Calculated properties

Compound & Space group & Case & experimental value & Functional & Result \\
\hline
ordered ZnGe$_{0.5}$Si$_{0.5}$P$_{2}$ & I$\bar{4}$ & Fe atom occupying a Si lattice site (Fe$_{Si}$) & - & the study of a defect (r2SCAN, against HSE06's band edges) & formation energy of the defect with the Fermi level at mid-gap, under growth conditions that favour it 1.47 eV; defect formation energy at mid-gap on the lowest-energy site under the most favorable growth conditions 1.47 eV \\
Fe$_{7}$Al$_{12}$(0 1 0) surface & P$\bar{1}$ & - & - & DFT-r2SCAN & E$_{surf}$ 1.74 J/m² \\
Ba$_{4}$CdSn$_{11}$O$_{16}$ & Pm & - & - & r2SCANh & magnetization M 0.00 μ_B/atom \\
Ta$_{54}$B & P4/mmm & spin-unpolarized & - & DFT-r2SCAN & theoretical band-gap energy 0.00 eV \\
Zr$_{4}$PtSi & P4/mcc & - & - & DFT-r2SCAN & formation energy -0.80 eV atom⁻¹ \\
YAP (yttrium monoaluminate) & - & - & - & DFT-HSE06 & theoretical smallest direct gap 7.37 eV \\
Zr$_{6}$N$_{5}$ & C2/m & - & - & DFT-r2SCAN & theoretical density 7.06 g cm⁻³; ΔE vs. competing phases 0 meV atom⁻¹; cohesive energy of the solid 7.07 eV atom⁻¹; DOS(E$_{F}$) 0.38 per eV per atom \\
B3 magnesia & - & - & MgO (Fm-3m): volume = 9.28 Å³/atom (77 K, diffraction) & r2SCAN+rVV10 & atomic volume 11.8 Å³/atom \\